First-principles data

compound & symmetry & theory & remark & result & lab value \\
\hline
triclinic Ba1 Fe1 O8 S2 & P-1, no. 2 & r²SCAN+U & - & volume 14 Å³ per atom & - \\
tetragonal intermetallic Hf2VRh & P4/mmm, no. 123 & r2SCAN meta-GGA & metallic, and in good metals electrons carry most of the heat & ratio of bulk to shear moduli (K/G) 2.80; longitudinal sound velocity 4.21 km s⁻¹; shear-wave speed cs 2.07 km s⁻¹; average speed of sound 2.32 km s⁻¹; T_Debye 265 K; minimum lattice thermal conductivity κ_min 0.68 W/(m·K) & - \\
Ti3FeRh2 & Cmmm & r2SCAN meta-GGA & - & shortest Ti–Fe distance 2.57 Å; shortest Ti–Rh distance 2.65 Å & - \\
monoclinic FrWF6 (francium tungsten fluoride) & C2/c, no. 15 & r²SCAN+U & - & volume 20 Å³ per atom & - \\
orthorhombic intermetallic NbVNi & Amm2, no. 38 & r2SCAN meta-GGA & - & volume 14 Å³ per atom & - \\
orthorhombic Na3PaO4 (sodium protactinium oxide) & Fmmm, no. 69 & r2SCAN meta-GGA & - & bulk modulus 73 GPa & - \\
C6H18CaN2O7 & C2/c & HSE06 hybrid DFT & - & calculated E_gap 6.5 eV & - \\
monoclinic Sr2Pd6Ge (strontium palladium germanide) & C2/m, no. 12 & r2SCAN meta-GGA & - & average net Bader charge per Sr atom 1.36 e; average net Bader charge per Pd atom -0.49 e; average net Bader charge per Ge atom 0.25 e & - \\
tetragonal ScNiAs2 (scandium nickel arsenide) & P4/nmm, no. 129 & r2SCAN meta-GGA & - & formation energy -0.8 eV atom⁻¹ & - \\
rhombohedral Y2MgP (yttrium magnesium phosphide) & R-3m, no. 166 & r²SCAN+rVV10 & - & Y-4d N(EF) per eV per Y atom 0.93; P-3p N(EF) per eV per P atom 0.044 & - \\
orthorhombic Ag7Zn2InSb2 (silver zinc indium antimonide) & Cmmm, no. 65 & r2SCAN meta-GGA & - & bare intraband plasma frequency ħω_p 5.10 eV; minimum unscreened plasma energy over polarizations 4.42 eV; energy of the lowest plasmon mode 10.46 eV; plasmonic quality factor −ε1/ε2 at 633 nm 0.45; αs (opaque sample) 29 %; VLT (10 nm film) 20 % & - \\
Y4SbAs2Te & P2/m & r²SCAN+rVV10 & - & width of the hyperbolic region 0.00 eV; ⟨ε2^inter⟩ (800–2500 nm) 1.9 & - \\
tetragonal intermetallic MgCu4 & I4/m, no. 87 & r2SCAN meta-GGA & - & imaginary part of the interband dielectric function at 3 eV 7.2; imaginary part of the interband dielectric function at 5 eV 5.3 & - \\
orthorhombic Cs2AgI3 (cesium silver iodide) & Pnma, no. 62 & r²SCAN+rVV10 & - & volume 45 Å³ per atom & volume = 45.63 Å³/atom (diffraction) \\
Ag3Ti3S8 & R-3m & r2SCAN meta-GGA & - & volume 20 Å³ per atom & - \\
orthorhombic Mn2 Se2 Te1 & Immm, no. 71 & r2SCAN meta-GGA & - & imaginary part of the interband dielectric function at 0.5 eV 35; imaginary part of the interband dielectric function at 0.75 eV 26; imaginary part of the interband dielectric function at 1 eV 21; imaginary part of the interband dielectric function at 1.25 eV 18; imaginary part of the interband dielectric function at 1.5 eV 11; imaginary part of the interband dielectric function at 2 eV 12 & - \\
PbGeF6 & R-3 & HSE06 hybrid DFT & - & calculated E_gap 6.8 eV & - \\
tetragonal intermetallic Pd4Au4In & I4/mmm, no. 139 & r2SCAN meta-GGA & - & bare intraband plasma frequency ħω_p 6.85 eV; minimum unscreened plasma energy over polarizations 6.56 eV; plasmonic quality factor −ε1/ε2 at 633 nm 0.53; αs (opaque sample) 34 %; VLT (10 nm film) 34 %; width of the hyperbolic region 0.00 eV & - \\
orthorhombic Zr2Rh5Si (zirconium rhodium silicide) & Pbam, no. 55 & r2SCAN meta-GGA & - & mean atoms-in-molecules (AIM) basin volume for Zr 11.7 Å^3; mean atoms-in-molecules (AIM) basin volume for Rh 16.9 Å^3; mean atoms-in-molecules (AIM) basin volume for Si 12.1 Å^3 & - \\
monoclinic ZrMnSb2 (zirconium manganese antimonide) & C2/m, no. 12 & r2SCAN meta-GGA & - & magnetic moment per atom 0.0 μ_B/atom & - \\
cubic intermetallic ZrAu2Zn & Fm-3m, no. 225 & r2SCAN meta-GGA & - & formation energy -0.5 eV atom⁻¹ & - \\
tetragonal intermetallic WCo2Pt & I-4m2, no. 119 & r2SCAN meta-GGA & - & principal component of the electric field gradient at the tungsten site 3.31 ×10²¹ V/m²; quadrupole asymmetry parameter for tungsten 0.00 & - \\
orthorhombic intermetallic ZrNiCd & Cmcm, no. 63 & r2SCAN meta-GGA & - & formation energy -0.4 eV atom⁻¹ & - \\
monoclinic Mg2ZrNbN4 (magnesium zirconium niobium nitride) & P2/m, no. 10 & r2SCAN meta-GGA & - & width of the hyperbolic region 0.31 eV; ⟨ε2^inter⟩ (800–2500 nm) 1.1 & - \\
trigonal CaBiInCl6 (calcium bismuth indium chloride) & P-31c, no. 163 & r²SCAN+rVV10 & - & shortest Bi–Cl distance 2.72 Å; shortest Ca–Cl distance 2.73 Å; shortest In–Cl distance 3.13 Å & - \\
monoclinic intermetallic Sc2NiCu6 & C2/m, no. 12 & r2SCAN meta-GGA & - & mean atoms-in-molecules (AIM) basin volume for Sc 10.2 Å^3; mean atoms-in-molecules (AIM) basin volume for Ni 14.9 Å^3; mean atoms-in-molecules (AIM) basin volume for Cu 14.2 Å^3 & - \\
LiAu2Zn2 & C2/m & r2SCAN meta-GGA & - & volume 15 Å³ per atom & - \\
ScRe2O6 & P21/c & r2SCAN meta-GGA & - & calculated E_gap 0.0 eV & - \\
orthorhombic LaMnInSe3 (lanthanum manganese indium selenide) & Pnma, no. 62 & r2SCAN meta-GGA & - & paramagnetic Curie–Weiss temperature -295 K & - \\
hexagonal HfCo3Si2 (hafnium cobalt silicide) & P6/mmm, no. 191 & r2SCAN meta-GGA & - & optical reflectivity R at 450 nm 52 %; optical reflectivity R at 550 nm 50 %; optical reflectivity R at 633 nm 47 %; optical reflectivity R at 650 nm 45 % & - \\
inverse spinel nickel gallate & Imma, no. 74 & r²SCAN+U & - & splitting between the top valence band and the next same-spin band 0.17 eV & - \\
HgCdAsBr & Pmma & r²SCAN+rVV10 & - & elastic constant C11 52.8 GPa; elastic constant C12 35.3 GPa; elastic constant C13 17.5 GPa; elastic constant C22 64.7 GPa; elastic constant C23 17.6 GPa; elastic constant C33 23.7 GPa & - \\